crystal; space group; system; experimental value; method; remark; result
KMgSb; P4/nmm; -1.5% isotropic strain within the (001) plane; -; DFT-LDA; -; "lowest zone-centre optic mode frequency (negative when imaginary) 77.32 cm^-1; average electronic part of the relative permittivity 7.784; isotropically averaged refractive index n(λ → ∞) 2.790"
zinc tin nitride; P2_1/c; -; -; LAK; -; average electron effective mass 0.10 mₑ
AuCu5Sn6; P-3m1; under 8 GPa pressure; -; DFT (PBEsol); -; cell volume per atom 17.7 Å^3/atom
GaAl3O6; Cm; under +1.2% shear between [100] and [010]; -; DFT (PBEsol); -; "average nearest-neighbour interatomic distance 1.818 Å; smallest first-neighbour distance of aluminum 1.777 Å; longest Al bond length in the first coordination shell 2.023 Å"
Ba2Hf2SiCl5; Immm; -; -; PET-OMAD-S (machine-learned potential); -; lowest zone-centre optic mode frequency (negative when imaginary) -57.72 cm^-1
FeCo3PtNi3; P-4m2; ε_[001] = +0.8%, uniaxial; -; DFT (PBEsol); -; "DOS near E_F (about ±0.2 eV) 1.036 states/eV per atom; near-E_F spin polarization -62.72 %; highest spin magnetic moment among all atomic sites 2.672 Bohr magnetons; energy relative to the unstrained structure 0.437 meV atom⁻¹; tension-positive uniaxial stress 1.429 GPa"
BeZn2; Amm2; -0.5% biaxial strain in the (100) plane; -; DFT (PBE); -; "DOS near E_F (about ±0.2 eV) 0.193 states/eV per atom; energy relative to the unstrained structure 0.422 meV atom⁻¹; mean in-plane stress (negative in compression) -0.854 GPa"
YScN2; Fd-3m; -; -; BLYP; doubtful: it includes the strain energy of another functional's geometry; energy relative to the ordered P4/mmm structure -31.72 meV atom⁻¹
Ni4AuCuSn2; Amm2; ε_[100] = -1%, uniaxial; -; DFT (PBEsol); -; "DOS near E_F (about ±0.2 eV) 0.576 states/eV per atom; energy relative to the unstrained structure 0.440 meV atom⁻¹; tension-positive uniaxial stress -1.155 GPa"
Ca2ScTaO6; I4/m; -; -; AM05; -; computed minimum direct band gap 3.538 eV
GaB5As6; Pmm2; -; -; rSCAN; -; cell volume per atom 15.0 Å^3/atom
Zr4CN3; Cmmm; ε_[001] = +1%, uniaxial; -; SCAN; -; computed energy gap 0.00 eV
NbMoSe2S2; P3m1; ε_[1-100] = -0.5%, uniaxial; -; PBE+D3(BJ); -; "lattice constant a 3.275 Å; c 12.30 Å; density ρ 5.951 g/cm^3; average nearest-neighbour interatomic distance 2.472 Å; smallest first-neighbour distance of molybdenum 2.414 Å; longest Mo bond length in the first coordination shell 2.539 Å"
Ge3As4; I-43d; -; -; SevenNet-l3i5 (machine-learned potential); -; cell volume per atom 24.0 Å^3/atom
β-H2NiO2; -; -0.75% isotropic strain within the (0001) plane; unstrained H2NiO2 (P-3m1): volume = 7.80 Å³/atom (293 K, diffraction); r2SCAN+rVV10; -; cell volume per atom 7.4 Å^3/atom
ZnAl; R-3m; -; -; PET-MAD-S 1.6 (machine-learned potential); without LO-TO splitting; highest-frequency Γ mode without LO–TO splitting 290 cm^-1